According to optB88-vdW, Ti2Pt2SiGe in P-4m2, #115 (-0.8% (001) biaxial strain) has a calculated lowest direct band-gap energy E_dir of 0.938 eV. According to PET-OMAD-S (machine-learned potential), CuPt-ordered InAlP2 in R3m (-4.5% biaxial strain in the (0001) plane) has an energy relative to the unstrained structure of 45.85 meV atom⁻¹ and a mean in-plane normal stress in the tension-positive convention of -7.589 GPa. According to PBE+U, CdCr3O7 in R-3, #148 has a magnetic moment per atom of 0.55 μB per atom. At the GW (G0W0@PBE) level, Al2SeS in R3m shows a calculated energy band gap of 2.19 eV. At the PBEsol level, Hf2Nb2CrN5 in R3m, #160 shows an average DOS within approximately ±0.2 eV of the Fermi level of 0.330 states/eV per atom and a largest single-site spin moment (m_max) of 2.096 Bohr magnetons. Measurements on unstrained Zn2GeO4 (R-3) find a band gap of 4.68 eV. According to HSE06@PBE, Zn2GeO4 in I-42d, #122 (in the Zn2SiO4 lattice) has a calculated energy band gap of 4.05 eV. At the LDA level, Ta3WMo4N4 in P4mm, #99 (+1.5% (001) biaxial strain) shows an average DOS within approximately ±0.4 eV of the Fermi level of 0.316 states/eV per atom. According to PBEsol, Ag2PdSn in Pm (-1.5% biaxial strain in the (100) plane) has an average DOS within approximately ±0.2 eV of the Fermi level of 0.346 states/eV per atom, an energy relative to the unstrained structure of 4.204 meV atom⁻¹ and a mean in-plane normal stress in the tension-positive convention of -2.601 GPa. According to PBEsol, YSc2InN4 in I-4m2, #119 has a formation energy of -1.42 eV/atom. According to PBEsol, InGaAlN3 in Cm (-1.5% biaxial strain in the (001) plane) has a directionally averaged hole effective mass (harmonic mean) of 0.466 mₑ, an energy relative to the unstrained structure of 5.296 meV atom⁻¹ and a mean in-plane normal stress in the tension-positive convention of -4.509 GPa. According to LDA, low cristobalite (SiO2) (shear strain of +6.75% between the [001] and [100] directions) has an average nearest-neighbour interatomic distance of 1.611 angstrom, a shortest Si–neighbor distance in the first coordination shell of 1.605 angstrom and a d_max from Si to its first coordination shell of 1.625 angstrom. At the MACE-MPA-0 (machine-learned potential) level, MnFePt2 in Pmmm (remark: not the ground state) shows a lowest q = 0 optical phonon frequency ν_opt (minus sign if imaginary) of 92.08 cm-1. At the PBEsol level, TiMoSi4 in Amm2 shows an average DOS within approximately ±0.2 eV of the Fermi level of 0.625 states/eV per atom. According to PET-OMat-S (machine-learned potential), SnSi3Ge4 in Cm, #8 (-0.75% (100) biaxial strain) has an energy relative to the unstrained structure of 1.316 meV atom⁻¹ and a mean in-plane normal stress in the tension-positive convention of -1.178 GPa. Experiment gives SnO2 (P42/mnm) a volume of 11.97 Å³/atom (diffraction). According to SevenNet-0 (machine-learned potential), rutile SnO2 in P42/mnm has a cell volume per atom of 12.6 Å³ per atom. According to LDA, RuAl in P213, #198 (in the RuSi lattice) has an average nearest-neighbour interatomic distance of 2.398 angstrom and a mean bond length between the Al site and its 13 nearest neighbours of 2.680 angstrom. According to PBEsol, Cu2CoMnO4 in I-4m2, #119 (+1% (001) biaxial strain) has a lattice parameter a of 4.099 angstrom, a lattice parameter c of 8.972 angstrom, a ρ_calc of 6.720 g/cm^3, an average nearest-neighbour interatomic distance of 1.977 angstrom, a shortest Co–neighbor distance in the first coordination shell of 1.931 angstrom and a d_max from Co to its first coordination shell of 2.069 angstrom. At the PBE level, Cd3Ga2O6 in R3m, #160 (ε_[11-20] = +1.5%, uniaxial) shows an energy relative to the unstrained structure of 0.263 meV atom⁻¹ and a stress along the uniaxial loading direction (positive for tension) of 0.387 GPa. When Te (P3121) is measured, the band gap is 0.32 eV (hexagonal, electrical conductivity). At the r2SCAN level, trigonal Te in P3121 (remark: doubtful: it relaxed to a cell whose proportions differ from the given one's by over 8%) shows a calculated lowest direct band-gap energy E_dir of 0.525 eV. According to r2SCAN, Ga4C in Pm-3m, #221 has an average DOS within approximately ±0.2 eV of the Fermi level of 0.415 states/eV per atom and a total-energy difference E − E_P-43m of 210.4 meV atom⁻¹. According to HSE06@PBE, Ge2SbS2I3 in Cmcm, #63 (pressure: 1 GPa) has a calculated lowest direct band-gap energy E_dir of 1.367 eV. At the PBE level, MgBeZn2S4 in R3m (-1.2% uniaxial strain along [1-100]) shows a calculated lowest direct band-gap energy E_dir of 2.741 eV. According to PBE, a sheet of NbSTe has a lattice parameter a of 3.523 angstrom, an average nearest-neighbour interatomic distance of 2.588 angstrom and a vertical distance between the top and bottom atoms of 3.359 angstrom. According to PET-OMat-S (machine-learned potential), ScInAlN3 in I4mm, #107 (remark: without LO-TO splitting) has an ω_max(Γ) of 688 cm-1.